DFT results

Task: estimate the GGA-PBE result for Fe1 Mg1 O2 (R$\bar{3}$m).
Answer: density of electronic states g(E) within roughly 0.2 eV on either side of the Fermi level 0.426 states/eV per atom, ⟨v$_{F}$⟩ 2.015 10⁵ m/s, spin polarization P close to the Fermi level -100 % and largest atomic spin magnetic moment 3.553 Bohr magnetons

Q: What does HSE give for Ge1 O6 Si2 (C222) (P = 9 GPa)?
A: The calculated lowest direct bandgap is 6.787 eV.

Q: What does GGA-PBEsol give for γ-nickel (P = 4.5 GPa)?
A: The cell volume per atom is 10.2 Å^3/atom.
Experimentally, Ni (Fm-3m) at ambient pressure has a volume of 10.94 Å³/atom (diffraction).

Task: estimate the GGA-PBE result for ordered Hf$_{0.5}$Ti$_{0.5}$Ge (R$\bar{3}$m).
Answer: ρ$_{0λ}$ within the basal plane 40.26 10⁻¹⁶ Ω m² and (ρλ)_c 31.66 10⁻¹⁶ Ω m²

Q: What does GGA-PBE give for zinc-blende sodium chloride?
A: The calculated band gap is 4.86 eV.
Experiment gives NaCl (NaCl structure, Fm-3m) a band gap of 8.5 eV (approximate value).

Task: estimate the MS2 result for ordered In$_{0.25}$Al$_{0.5}$Ga$_{0.25}$P$_{0.25}$As$_{0.75}$ (Pm) ((001) plane strained biaxially by +1.5%) (remark: doubtful).
Answer: hole conductivity effective mass (directional harmonic mean) 0.213 m_e

Q: What does r²SCAN+rVV10 give for Bi1 Tl1 (P4/mmm)?
A: The density of electronic states g(E) within roughly 0.4 eV on either side of the Fermi level is 0.466 states/eV per atom and the highest Γ-point phonon frequency of the simulation cell is 69.42 cm-1.

Q: What does GGA-PBEsol give for C2 Nb1 Si1 (P3m1) (-2% [11$\bar{2}$0] uniaxial strain)?
A: The average lateral strain is 0.487 %.

Q: What does GGA-PBEsol give for L12 LiAu$_{3}$?
A: The cell volume per atom is 15.8 Å^3/atom.
When it is measured, the volume is 15.68 Å³/atom (diffraction).

Task: estimate the GGA-PBE result for B1 Pd2 (I4/mcm).
Answer: cell volume per atom 12.0 Å^3/atom
As measured, B1 Pd2 (Pnnm) has a volume of 12.47 Å³/atom (diffraction).

Task: estimate the GGA-PBEsol result for Ta2WRu9 (P4/mmm).
Answer: density of electronic states g(E) within roughly 0.4 eV on either side of the Fermi level 1.011 states/eV per atom

Q: What does SevenNet-l3i5 (machine-learned potential) give for ordered In$_{0.5}$Al$_{0.5}$P$_{0.5}$Sb$_{0.5}$ (R3m) ((0001) plane strained biaxially by +2%)?
A: The cell volume per atom is 29.3 Å^3/atom.

Task: estimate the GGA-PBEsol result for Ba2LaNbO6 (C2/m) (-3% biaxial strain in the (100) plane) (remark: doubtful).
Answer: CBM effective mass 0.77 m_e

Q: What does PBE+D3 give for O2 Sn1 Zn1 (P4mm)?
A: The calculated band gap is 1.49 eV.

Q: What does PBE+D3(BJ) give for Cd1 O2 Sn1 (P4mm)?
A: The unit cell dimension c is 4.325 Å, the calculated density is 6.394 g/cm3 and the average distance from each atom to its closest neighbor is 2.222 Å.

Q: What does GGA-PBE give for C3 Hf2 Zr1 (Cmcm) (-2.4% biaxial strain parallel to (001), zero out-of-plane strain)?
A: The calculated band gap is 0.00 eV.

Q: What does PET-OMat-S (machine-learned potential) give for Fe1 Mn1 O5 Ti1 (Cm)?
A: The lowest optical-branch frequency at the BZ center (negative for an imaginary mode) is 98.70 cm-1.

Task: estimate the GGA-PBE result for Ga8 Hf2 Ni1 (P4/mmm).
Answer: cell volume per atom 16.7 Å^3/atom

Q: What does r²SCAN give for Co1 F5 K3 (I4/mcm)?
A: The largest atomic spin magnetic moment is 2.690 Bohr magnetons.

Q: What does r²SCAN give for Au1 Cs2 I6 Tl1 (P4/mmm)?
A: The cell volume per atom is 43.8 Å^3/atom.

Task: estimate the GFN1-xTB (tight binding) result for an isolated sheet of ordered MoSe$_{0.5}$S$_{1.5}$ (in-plane ε$_{xx}$ = ε$_{yy}$ = +1.6%).
Answer: CBM effective mass 0.53 m_e

Task: estimate the r²SCAN result for scandium nitride (Fm$\bar{3}$m) (in the unit cell of InN).
Answer: average distance from each atom to its closest neighbor 2.331 Å and avg. NN distance at the Sc site (6 neighbors) 2.331 Å

Task: estimate the GGA-PBE result for ordered GeS$_{0.5}$Se$_{0.5}$ (R$\bar{3}$m).
Answer: cell volume per atom 21.3 Å^3/atom

Task: estimate the GGA-PBEsol result for Al1 Ga1 N1 P1 (P3m1).
Answer: lowest optical-branch frequency at the BZ center (negative for an imaginary mode) 109.4 cm-1

Q: What does PET-OMat-S (machine-learned potential) give for Cu3 P4 Zn3 (P$\bar{4}$3m)?
A: The G$_{VRH}$ is 26.33 GPa, the Hill Young's modulus E$_{H}$ is 71.86 GPa, the elastic stiffness coefficient c$_{11}$ is 115.3 GPa, the elastic stiffness coefficient c$_{12}$ is 75.18 GPa and the elastic stiffness coefficient c$_{44}$ is 31.61 GPa.

Q: What does DFT-LDA give for Mn6AlSnC2 (P4/mmm)?
A: The cell volume per atom is 10.8 Å^3/atom.

Q: What does GGA-PBE give for a sheet of BN?
A: The VBM depth below vacuum is 5.81 eV.

Q: What does MACE-MPA-0 (machine-learned potential) give for Ge2 O6 Sn1 (P1) (ordered P1 structure with 67% unlike-atom pairs)?
A: The ΔE relative to the C2 ordered structure (67% unlike pairs) is 0.001 meV atom⁻¹.

Q: What does MACE-MPA-0 (machine-learned potential) give for RbLiTaNbO6 (R3m)?
A: The bulk modulus K is 110 GPa.

Task: estimate the r²SCAN result for Cd7S5Se2 (I-4m2) (remark: doubtful: it includes the strain energy of another functional's geometry).
Answer: E$_{f}$ -0.77 eV per atom

Q: What does GGA-PBE give for TiMo (R-3m) (at 3 GPa)?
A: The density of electronic states g(E) within roughly 0.2 eV on either side of the Fermi level is 1.241 states/eV per atom and the ⟨v$_{F}$⟩ is 4.168 10⁵ m/s.

Q: What does MACE-MPA-0 (machine-learned potential) give for Bi2 Cu4 Na1 (R$\bar{3}$m) (remark: doubtful: it relaxed to a cell whose proportions differ from the given one's by over 8%)?
A: The elastic stiffness coefficient c$_{44}$ is 5.50 GPa, the Poisson's ratio (Voigt–Reuss–Hill average) is 0.408, the polycrystalline longitudinal sound velocity is 2.391 km s⁻¹, the transverse sound velocity v$_{t}$ of the polycrystalline aggregate is 0.943 km s⁻¹ and the Debye temperature derived from elastic moduli is 114.3 K.